Calculated properties

| compound | symmetry | system | measured | functional | calculated VBM–CBM gap [eV] |
|---|---|---|---|---|---|
| In$_4$NP$_2$Sb | Pmm2, orthorhombic | - | - | HSE06 hybrid DFT | 0.00 |
| SrBi2O4 | C2/m | -1% biaxial strain in the (100) plane | - | HSE06+D3 | 3.97 |
| AgNa4Cl5 | Immm | on the lattice of KNa4Cl5 | - | r²SCANh | 4.06 |
| C2H12Ga2N2 | P21/c | at 8 GPa | - | r²SCAN+rVV10 | 4.61 |
| COS | R3m, rhombohedral | at p = 3 GPa | - | GW (G0W0 from r²SCAN) | 7.78 |
| Na$_6$Si$_2$O$_7$ | C2/m, monoclinic | - | - | HSE06 hybrid DFT | 4.15 |
| MnZn$_3$Te$_4$ | R3m, rhombohedral | all spins aligned parallel | - | HSE06 hybrid DFT | 1.96 |
| GeSe$_3$ | P2$_1$/m, monoclinic | ε$_{biax}$ = -0.8% in the (001) plane | GeSe3 (amorphous): optical gap 2.09 eV (film, PECVD, as-deposited, contains hydrogen, Tauc plot) | HLE17 | 0.16 |
| C$_{10}$H$_2$F$_2$O$_2$S$_2$ | C2/c, monoclinic | - | - | HSE06+D3 | 1.96 |
| AgYS$_2$O$_8$ | C2/m, monoclinic | - | - | DFT (PBEsol) | 3.55 |
| BaSr$_2$FeO$_5$ | Immm, orthorhombic | spins antiparallel between neighbouring (110) planes | - | DFT (PBEsol) | 0.00 |
| La2Mo2C3 | C2/m | - | - | WC | 0.00 |
| ordered Ge$_{1.5}$Si$_{1.5}$N$_4$ | R3, rhombohedral | -1.5% [0001] uniaxial strain | - | evGW@r²SCAN | 5.55 |
| NbOBrI2 | C2/m | +1% biaxial strain in the (010) plane | - | r²SCAN+D3(BJ) | 0.85 |
| Ta | Im$\bar{3}$m, cubic | ε$_{biax}$ = -0.5% in the (111) plane | unstrained Ta (Im-3m): band gap 0 eV (a metal, no gap) | HSE06 hybrid DFT | 0.00 |
| UPb | I4$_1$/amd, tetragonal | - | - | HSE06 hybrid DFT | 0.00 |